DFT-PBEsol run on Nb5V2 (I4/mmm) (remark: doubtful: the average over energy may be far from the value at the Fermi level itself, and can even change the other way) finished: N(E) within ~0.2 eV of E_F = 1.507 states/eV per atom
DFT-PBEsol run on Mn5Ni (Amm2), +3% uniaxial strain along [010] finished: N(E) within ~0.2 eV of E_F = 1.313 states/eV per atom, E_strained − E_unstrained = 9.010 meV/atom, uniaxial stress (tension positive) = 8.728 GPa
DFT-PBEsol run on UPO (P4/nmm) (remark: doubtful) finished: N(E) within ~0.2 eV of E_F = 1.349 states/eV per atom, spin polarization near the Fermi level = 70.79 %, largest atomic spin magnetic moment = 1.577 μ_B
HSE12s run on Ni5Cu3 (Cmmm) finished: N(E) within ~0.2 eV of E_F = 0.266 states/eV per atom, spin polarization near the Fermi level = -8.84 %, largest atomic spin magnetic moment = 1.050 μ_B
HSE12s run on Ti4C3O (Cmmm) finished: N(E) within ~0.2 eV of E_F = 0.227 states/eV per atom
DFT-PBEsol run on PbZnSSe (P2/m) finished: N(E) within ~0.2 eV of E_F = 0.205 states/eV per atom
DFT-PBEsol run on NbMnSb (P4/nmm) finished: N(E) within ~0.2 eV of E_F = 0.834 states/eV per atom
MS-B86bl run on PdAl2 (Fm-3m), at 4 GPa finished: N(E) within ~0.2 eV of E_F = 0.372 states/eV per atom, ⟨v_F⟩ = 10.87 10⁵ m/s
hybrid DFT (HSE06) run on BaZn2Si (R3m) finished: N(E) within ~0.2 eV of E_F = 0.325 states/eV per atom, ⟨v_F⟩ = 4.459 10⁵ m/s
DFT (r2SCAN) run on ZrScCu (P4/nmm), on the lattice of ZrTiCu finished: N(E) within ~0.2 eV of E_F = 1.096 states/eV per atom
DFT (r2SCAN) run on Ti2CuAl2 (R3m), -2% uniaxial strain along [0001] finished: N(E) within ~0.2 eV of E_F = 0.634 states/eV per atom, E_strained − E_unstrained = 4.724 meV/atom, uniaxial stress (tension positive) = -4.819 GPa
TM run on Hf6GaSi (P-6m2) finished: N(E) within ~0.2 eV of E_F = 0.533 states/eV per atom
r2SCAN+SOC run on SrAg4Zn (P-6m2) (remark: doubtful) finished: N(E) within ~0.2 eV of E_F = 0.424 states/eV per atom
DFT (r2SCAN) run on Ti2Cr2C3 (R-3m), on the lattice of Ti2Mo2C3 (remark: doubtful: the cells may be in different spin or electronic states, so their differences needn't come from the stated change) finished: N(E) within ~0.2 eV of E_F = 0.639 states/eV per atom
r2SCAN-L run on VSCl (C2/m), -1.6% uniaxial strain along [010] (remark: doubtful: the average over energy may be far from the value at the Fermi level itself, and can even change the other way) finished: N(E) within ~0.2 eV of E_F = 0.678 states/eV per atom
DFT-PBEsol run on Au5In4Bi (P3m1) finished: N(E) within ~0.2 eV of E_F = 0.350 states/eV per atom
mBEEF run on Co3CuAl4 (P2/m), +3.6% uniaxial strain along [001] finished: N(E) within ~0.2 eV of E_F = 0.468 states/eV per atom, E_strained − E_unstrained = 11.36 meV/atom, uniaxial stress (tension positive) = 8.659 GPa
DFT-PBEsol run on CoAg5 (Cmmm) (remark: not the ground state) finished: N(E) within ~0.2 eV of E_F = 0.754 states/eV per atom, spin polarization near the Fermi level = -64.58 %, G_Hill = 38.15 GPa, E_Hill = 103.9 GPa, largest atomic spin magnetic moment = 1.683 μ_B, Voigt-Reuss-Hill Poisson ratio ν_VRH = 0.362
DFT-PBEsol run on V2Co3Ni (C2) finished: N(E) within ~0.2 eV of E_F = 1.326 states/eV per atom, spin polarization near the Fermi level = -29.84 %, largest atomic spin magnetic moment = 0.760 μ_B
OFR2 run on Zr3W2 (I4/mmm), +1.6% uniaxial strain along [001] finished: N(E) within ~0.2 eV of E_F = 1.481 states/eV per atom, E_strained − E_unstrained = 1.108 meV/atom, uniaxial stress (tension positive) = 1.437 GPa
hybrid DFT (HSE06) run on In2GaS (Cmcm) finished: N(E) within ~0.2 eV of E_F = 0.287 states/eV per atom
TM run on Heusler TiCo2Al (Fm-3m) finished: N(E) within ~0.2 eV of E_F = 0.349 states/eV per atom, ⟨v_F⟩ = 3.520 10⁵ m/s, spin polarization near the Fermi level = 99.88 %, largest atomic spin magnetic moment = 0.658 μ_B [measured: ordered moment 0.35 μB (for Co)]
DFT-PBEsol run on VPd3 (P6_3/mmc), -0.75% biaxial strain in the (0001) plane finished: N(E) within ~0.2 eV of E_F = 0.834 states/eV per atom, spin polarization near the Fermi level = 44.11 %, largest atomic spin magnetic moment = 0.909 μ_B, magnetocrystalline anisotropy energy (MAE, easy axis positive) = -0.083 meV/atom, magnetocrystalline anisotropy energy density (positive for an easy axis) = -0.952 MJ/m³, orbital moment m_orb of the most strongly magnetic element = -0.002 μ_B
DFT (LDA) run on Ti4FeRh (P4/mmm), -1% uniaxial strain along [110] finished: N(E) within ~0.2 eV of E_F = 0.867 states/eV per atom
SCAN run on SbAl4N2As3 (I-4m2) (remark: doubtful) finished: N(E) within ~0.2 eV of E_F = 0.297 states/eV per atom
WC run on Cu3Au-type Pt3In, +0.8% uniaxial strain along [110] finished: N(E) within ~0.2 eV of E_F = 0.768 states/eV per atom, ⟨v_F⟩ = 3.908 10⁵ m/s
DFT (r2SCAN) run on hexagonal YSi2, +2% uniaxial strain along [0001] finished: N(E) within ~0.2 eV of E_F = 0.550 states/eV per atom, ⟨v_F⟩ = 7.348 10⁵ m/s, uniaxial stress (tension positive) = 2.365 GPa
SOGGA11 run on FeCo4Ga3 (P4/mmm) finished: N(E) within ~0.2 eV of E_F = 0.586 states/eV per atom, spin polarization near the Fermi level = 12.91 %, largest atomic spin magnetic moment = 2.811 μ_B
DFT-PBEsol run on BaAu2Si (P6_3/mmc) (remark: doubtful: the average over energy may be far from the value at the Fermi level itself, and can even change the other way) finished: N(E) within ~0.2 eV of E_F = 0.446 states/eV per atom
TM run on Bi2Te3-type In2Te3 (R-3m), at 2 GPa finished: N(E) within ~0.2 eV of E_F = 0.238 states/eV per atom
optB88-vdW run on LaRuGe3 (I4mm), on the lattice of LaFeGe3 finished: N(E) within ~0.2 eV of E_F = 0.384 states/eV per atom
hybrid DFT (HSE06) run on Nb5CoZn4 (P4/mmm) finished: N(E) within ~0.2 eV of E_F = 0.429 states/eV per atom, spin polarization near the Fermi level = 5.87 %, largest atomic spin magnetic moment = 1.887 μ_B